Compound	Symmetry	Case	Method	Mean atomic volume [Å^3/atom]	observed
Pb5Ti5O14	P1, #1	-	r2SCAN meta-GGA	14.0	-
Mg0.75Zn0.25SiP2	I-42d	random alloy	r2SCAN meta-GGA	20.4	-
Ge2.667Si0.333N4	P63/m	random alloy	r2SCAN meta-GGA	12.1	-
Sn2MoO6	P42/mnm, #136	-	r2SCAN+U	11.9	-
Sr6IrCu	C2/m	-	r2SCAN+rVV10	42.4	-
AgC5O3NH4S	C2, #5	-	r2SCAN+rVV10	10.4	volume 10.91 Å³/atom (173 K, diffraction)
CrRhAs	P-62m	-	r2SCAN meta-GGA	14.9	volume 14.58 Å³/atom (diffraction)
Ca2MnNbO6	P21/c, #14	-	r2SCAN meta-GGA	11.6	-
CaxMg1−xO (x = 0.754)	Fm-3m, #225	disordered solid solution	r2SCAN meta-GGA	12.8	-
BaAgSeF	P4/nmm	-	r2SCAN meta-GGA	22.5	-
ZrRhP	Pnma	-	r2SCAN meta-GGA	15.3	-
NixSn1−xO (x = 0.875)	Fm-3m, #225	disordered solid solution	r2SCAN+U	10.0	-
Cd0.5Mg0.5CN2	R-3m	random alloy	r2SCAN meta-GGA	12.0	-
BaIr	R-3m, #166	-	r2SCAN+rVV10	35.5	-
MgHfN2	R-3m, #166	-	r2SCAN meta-GGA	11.2	-
Nb3Sn0.5Rh0.5	Pm-3n, #223	disordered solid solution	r2SCAN meta-GGA	17.8	-
Al0.108Ga0.892P	F-43m	random alloy	r2SCAN meta-GGA	20.3	-
Ag3NiCl8	C2/m, #12	-	r2SCAN+U+rVV10	22.8	-
CaTi2O5	Pbam	-	r2SCAN meta-GGA	11.8	-
MoNCl3	P-1, #2	-	r2SCAN+rVV10	24.5	volume 24.49 Å³/atom (diffraction)
MnxGa1−xPd2 (x = 0.75)	Pnma, #62	disordered solid solution	r2SCAN meta-GGA	14.8	-
GaxIn1−xSb (x = 0.244)	F-43m, #216	disordered solid solution	r2SCAN+rVV10	33.1	-
Gd2Ti0.5Sn1.5O7	Fd-3m	random alloy	r2SCAN meta-GGA	12.8	-
parawollastonite (CaSiO3)	P21/c, #14	-	r2SCAN meta-GGA	13.2	volume 13.22 Å³/atom (diffraction)